DFT results

[DFT (PBE)] HgCd2Zn2S5 (R3m), +1% biaxial strain in the (0001) plane: m_e* = 0.10 m0
[revPBE] 4H-silicon carbide, starting from P63mc structure 2 (remark: doubtful: it includes the strain energy of another functional's geometry): energy per atom referenced to the P3m1 structure = -0.18 meV per atom
[HSE06@PBE] K2TaNbO6 (potassium tantalum niobium oxide) (Fm-3m, cubic), pressure: 7.5 GPa: calculated VBM–CBM gap = 3.78 eV [experiment: KTa0.5Nb0.5O3 (alloy) at ambient pressure: band gap 3.6 eV]
[CHGNet 0.3.0 (machine-learned potential)] InCu3O2 (R-3m), +3.6% biaxial strain in the (0001) plane (remark: without LO-TO splitting): highest optical phonon frequency at Γ = 499 cm^-1
[DFT (PBE)] K2O6BrCl (Cm): hole effective mass (harmonic mean over directions) = 1.808 m0
[DFT (PBE)] Ce2BiAlO6 (cerium bismuth aluminum oxide) (P4/mmm, tetragonal): calculated VBM–CBM gap = 0.00 eV
[DFT (PBE)] Mg2SnGeO6 (R3, rhombohedral), +1% [11-20] uniaxial strain: V/N = 10.9 Å³ per atom
[DFT-LDA] face-centered cubic cobalt, opposite spins on successive (111) layers: near-Fermi-level density of states (DOS, window half-width ≈ 0.4 eV) = 2.365 states/eV per atom, maximum local spin moment = 1.062 Bohr magnetons [experiment: Co (cubic close-packed (fcc), nanocrystalline, Fm-3m): ordered moment 1.8 μB (film, 21.6 nm, for Co, 300 K, SQUID magnetometry)]
[vdW-DF-cx] BaSrFeBiO6 (F-43m, cubic), +1% [110] uniaxial strain (remark: not the ground state; doubtful): near-Fermi-level density of states (DOS, window half-width ≈ 0.2 eV) = 0.125 states/eV per atom, spin polarisation near the Fermi level = -75.73 %
[MACE-MPA-0 (machine-learned potential)] In3V3N8 (Pm): formation energy per atom = -0.26 eV/atom
[DFT (PBEsol)] BaPbTi2O6 (Amm2), -0.8% uniaxial strain along [001]: unit-cell parameter a = 7.871 angstrom, lattice constant b = 5.633 angstrom, c-axis length = 5.646 angstrom, calculated density = 7.113 g/cm³, mean NN distance = 2.035 angstrom, minimum first-shell distance around Ba = 2.757 angstrom
[DFT (PBEsol)] CdZnS2 (cadmium zinc sulfide) (P3m1, trigonal), (0001) biaxial strain, ε_∥ = +1%, ε_⊥ = 0: minimum optical phonon frequency ω_min at the Γ point (imaginary modes negative) = 35.78 cm^-1